Calculated properties

When the (010) facet of baddeleyite-type ScOF (5.1 Å thick) is calculated with LDA (remark: doubtful: it includes the strain energy of another functional's geometry), the surface formation energy is 2.21 J/m^2.
We ran OFR2 on AgLaCaSe3 [P21/m] (remark: doubtful: it includes the strain energy of another functional's geometry) and found that its ΔEf is -1.60 eV per atom.
When an ultrathin sheet of Te2As2S [R-3m] (3 layers thick) is calculated with rVV10, the ionization potential (IP) is 5.05 eV.
When a neutral Ti-on-W antisite (site 2 of 2) in W2TiSi2C5 [R3m] (40-atom cell, from the pure elements) is calculated with PET-MAD-S 1.6 (machine-learned potential), the formation enthalpy is -1.81 eV.
When In4Ni4Co4ZrHf3 [P-43m] is calculated with PBEsol, the net magnetic moment μ is 0.17 μB/atom.
When a sheet of In3Ga3STe5 [Cm] (1 layer) is calculated with r2SCAN+D3(BJ) (remark: doubtful), the electron affinity (EA) is 3.88 eV.
We ran r2SCAN on the (001) surface of Cr2Rh5 [C2/c] (6.7 Å film) (remark: doubtful) and found that its DOS near EF (about ±0.2 eV) is 1.059 states/eV per atom, its degree of spin polarisation around EF is 39.84 % and its maximum site-projected spin moment is 3.405 μ_B.
When a neutral I interstitial in Ca2AsI [R-3m] (28-atom cell) is calculated with LDA, the calculated largest gap near EF is 1.473 eV and the calculated E_LUMO − E_HOMO is 0.136 eV.
We ran r2SCAN on Ba incorporated on the Sr sublattice in Hg3Sr [P63/mmc] (1 out of 6) and found that its substitutional energy is -0.08 eV.
We ran SOGGA11 on Fe incorporated on the Si sublattice in hexagonal Ti5Si3 (1 out of 12) and found that its substitutional energy is 1.80 eV.
When the (11-20) facet of Cu2CeLiP2 [P-3m1] (4.0 Å thick) is calculated with PBEsol, the degree of spin polarisation around EF is 93.48 % and the maximum site-projected spin moment is 0.795 μ_B.
When Hf incorporated on the Y sublattice (site 1 of 2) in YSi3 [I4/mmm] (Hf doping level: 12.5%) is calculated with r2SCAN+SOC, the DOS near EF (about ±0.4 eV) is 0.347 states/eV per atom.
We ran r2SCAN on the (110) facet of InCuAgSc [F-43m] (6.9 Å thick) and found that its surface formation energy is 1.25 J/m^2.
We ran r2SCAN on In incorporated on the Mg sublattice (10-fold site) in Zn2Mg5Sr [Immm] (1 out of 15) and found that its substitutional energy is -0.49 eV.
When Ga2Y4O [I4/mmm] is calculated with BEEF-vdW (remark: doubtful: it includes the strain energy of another functional's geometry), the ΔEf is -1.20 eV per atom.
When the (010) surface of SrCuBiSe3 [P21/m] (8.2 Å film) is calculated with HSE06, the calculated direct band gap is 1.920 eV.
When the (001) facet of monoclinic WMgO4 (9.9 Å thick) is calculated with PBEsol, the surface formation energy is 1.23 J/m^2.
We ran PBE0 on Al2BAs3 [I-4m2] and found that its calculated largest gap near EF is 2.193 eV and its calculated E_LUMO − E_HOMO is 2.193 eV.
We ran HSE06 on Co2CaSi2N [I4/mmm] (remark: doubtful: it includes the strain energy of another functional's geometry) and found that its ΔEf is -0.55 eV per atom.
When ZrSn2F8 [C2/m] is calculated with HSE06, the calculated VBM–CBM gap is 4.99 eV.
When the neutral Li interstitial in Sr2SiS4 [Ama2] (28-atom supercell) is calculated with MS-PBEl, the net magnetic moment of the simulation cell (spin only) is 1 μ_B and the maximum site-projected spin moment is 0.067 μ_B.
Experiment gives bulk TeO2 (alpha-TeO2 (paratellurite), P41212) a smallest direct gap of 3.79 eV (powder, diffuse reflectance spectroscopy). We ran HSE06 on the (101) facet of paratellurite (TeO2) (8.1 Å thick) and found that its calculated direct band gap is 3.436 eV.
We ran LDA on a neutral Li interstitial in Hf2ZrNb2S10 [P3m1] (45-atom cell) and found that its DOS near EF (about ±0.4 eV) is 0.380 states/eV per atom.
We ran r2SCAN+D4 on the (110) facet of CsCl-type CuBe (20.7 Å thick) and found that its WF is 5.14 eV.